Computed values

Calculations on Ca₅Pd₄Ag(1 0 1) (space group P4/mmm) (6.9 Å thick film) with hybrid DFT (HSE06) yield a work function of 3.12 eV.
With DFT-PBEsol, we obtain for Al₂B₂PSb₃ (space group P1) (remark: doubtful: it relaxed to a cell whose proportions differ from the given one's by over 8%) a volume of 21.0 Å³/atom.
Calculations on a sheet of LiSO3F (space group C2/m) (1 layer) with rVV10 yield an electron affinity of 2.32 eV.
Calculations on the point defect Sb_Ge (site 2 of 2) in Pd₂Ge (space group P31m) (sublattice concentration 1/9) with DFT-PBEsol yield a density of states within about 0.4 eV of the Fermi level of 0.203 states/eV per atom.
Measurements on undoped TeO2 (P41212) find a band gap of 3.58 eV (powder, 295 K, diffuse reflectance). Calculations on Co substituting for Te in alpha-TeO2 (space group P41212) (1 in 8) with DFT (r2SCAN) yield a theoretical widest gap near the Fermi level of 1.132 eV and a theoretical gap between filled and empty levels of 0.859 eV.
Calculations on Re substituting for In in orthorhombic LaInO3 (space group Pnma) (25% Re) with DD-RSH-CAM yield a theoretical gap between filled and empty levels of 2.253 eV, a net spin moment of the cell of 2 μB and a largest spin moment on one atom of 1.279 μB.
Calculations on the point defect Y_Mg⁰ (next to 10 Mg, 1 Mn and 1 Y) in Mg₁₄YMn (space group P6̄m2) (32-atom supercell, elemental reference states) with AM05 (remark: doubtful: it includes the strain energy of another functional's geometry) yield a formation energy of -0.02 eV.
With TM, we obtain for Ti₂In₅ (space group P4/mbm) a density of states within about 0.4 eV of the Fermi level of 0.678 states/eV per atom.
With DFT-PBEsol, we obtain for the point defect Vac_Si⁰ in MgZn₃Si₂O₈ (space group C2) (28-atom supercell, elemental reference states) a formation energy of 14.78 eV.
Calculations on Ta₅Nb₂Co₆(101̄1) (space group R3̄m) (12.6 Å thick film) with r2SCAN+rVV10 yield a density of states within about 0.2 eV of the Fermi level of 1.142 states/eV per atom.
Calculations on Sn₂Si₅Ge₇ (space group P1) with DFT-PBEsol yield a theoretical widest gap near the Fermi level of 0.260 eV and a theoretical gap between filled and empty levels of 0.260 eV.
With DFT (r2SCAN), we obtain for Ir₄Ni (space group I4/m) a volume of 13.6 Å³/atom.